Computed values

PtPdMgGe2 (I-4m2, #119) was studied in HSE06 hybrid DFT (remark: without LO-TO splitting), where its highest optical phonon frequency at Γ equals 296 cm-1.

Within r2SCAN+rVV10, Sn3Zn3TaZr2Mg3 (P-1, #2) (P-1 ordered phase, 67% dissimilar pairs) is found to have a calculated band-gap energy of 0.00 eV.

Zn2Ag2Ca3P4 (P-3m1, #164) was studied in r2SCAN meta-GGA, where its heat of formation equals -0.82 eV per atom.

LaMn3O4 (Pm-3n) was studied in HSE06 hybrid DFT, where its bulk modulus B0 equals 139 GPa.

Within MACE-MPA-0 (machine-learned potential), Pt2Co3 (P-3m1, #164) ((0001) in-plane biaxial strain of +1.5%) is found to have a ΔE vs. the undeformed cell of 7.535 meV atom⁻¹ and an average in-plane stress (tensile positive) of 5.841 GPa.

D019 Fe3Ga (P63/mmc) (spins up-up-down) was studied in PBEsol+SOC, where its magnetization M equals 0.27 Bohr magnetons per atom.

CrFe2Te4 (C2/m) was studied in DFT (PBEsol), where its density of states N(E) averaged over approximately EF ± 0.2 eV equals 0.568 states/eV per atom, its spin polarization near EF equals 37.87 % and its highest spin moment of any atom equals 2.206 Bohr magnetons.

Within r2SCAN meta-GGA, ordered In0.2Ga0.8P0.4As0.6 (Imm2, #44) is found to have a lattice parameter a of 3.999 Å, a unit cell dimension b of 4.008 Å, a c-axis length of 28.45 Å, a density of 4.956 g/cm^3 and a mean nearest-neighbour distance of 2.435 Å.

Within r2SCAN+D3(BJ), CH3Cl (P2_1/c, #14) (at 4 GPa) is found to have a calculated Eg^dir of 5.742 eV.

Within DFT-LDA, NaLiBeGeSe4 (I-4) (+1% uniaxial strain along [001]) is found to have a volume per atom of 21.9 A^3/atom.

Within HSE06 hybrid DFT, ScKFr2Cl6 (Fm-3m, #225) (constrained to the Fr2KAlCl6 lattice) is found to have a calculated Eg^dir of 5.777 eV and a median optical excitation energy of 11.68 eV.

Within PBEsol+DMFT, Sn2PdCa (Cmcm, #63) (at 2 GPa) is found to have a maximum PM-phase persistent d-shell moment of 0.000 Bohr magnetons, a maximum instantaneous local moment of a d shell of 0.659 Bohr magnetons and a quasiparticle mass renormalisation of 1.004.

Co4PdPt3 (P-6m2) was studied in DFT-LDA, where its density of states N(E) averaged over approximately EF ± 0.2 eV equals 1.024 states/eV per atom, its spin polarization near EF equals -66.82 % and its highest spin moment of any atom equals 1.872 Bohr magnetons.

Ru7Co (Fm-3m, #225) was studied in SevenNet-0 (machine-learned potential), where its polycrystalline longitudinal sound velocity equals 5.068 km/s, its transverse elastic wave velocity in the polycrystal equals 1.335 km/s and its Debye temperature ΘD from the average sound velocity equals 189.8 K.

Within DFT (PBEsol), Ni3RuY4 (I4/mmm, #139) ((001) in-plane biaxial strain of -1.5%) is found to have a volume per atom of 18.3 A^3/atom.

Within SevenNet-0 (machine-learned potential), Cu2GeSeTe2 (Cmc21) is found to have a Voigt–Reuss–Hill shear modulus of 7.09 GPa, a modulus of elasticity (Hill average) of 20.24 GPa, a polycrystalline Poisson's ratio ν (Hill average) of 0.428, a polycrystalline longitudinal sound velocity of 3.126 km/s, a transverse elastic wave velocity in the polycrystal of 1.112 km/s and a Debye temperature ΘD from the average sound velocity of 127.3 K.

Within r2SCAN meta-GGA, NiPd2 (P-3m1, #164) is found to have a volume per atom of 13.9 A^3/atom.

Ni6SiSb (P4/mmm, #123) was studied in MACE-MPA-0 (machine-learned potential), where its bulk modulus B0 equals 182 GPa.

AlMo2Co3 (P4/mmm, #123) was studied in HSE06 hybrid DFT (remark: without LO-TO splitting), where its highest optical phonon frequency at Γ equals 388 cm-1.

WSc6O12 (R-3, #148) was studied in DFT (PBEsol), where its volume per atom equals 11.2 A^3/atom. Experimentally, it has a volume of 11.64 Å³/atom (diffraction).

Within rSCAN, Al2Y (Fd-3m, #227) is found to have a calculated band-gap energy of 0.00 eV. When Al2Y (Fd-3m) is measured, the band gap is 0 eV (a metal, no gap).

Within EAM (force field), PtCu5TaTi (Pmm2, #25) (remark: without LO-TO splitting) is found to have a highest optical phonon frequency at Γ of 285 cm-1.

Ni9Co2Fe (P4/mmm, #123) (at 4 GPa) was studied in r2SCAN meta-GGA, where its volume per atom equals 10.5 A^3/atom.

Within HSE03, AlCuOSe (P4/nmm, #129) (at 0.5 GPa) is found to have a calculated band-gap energy of 0.00 eV.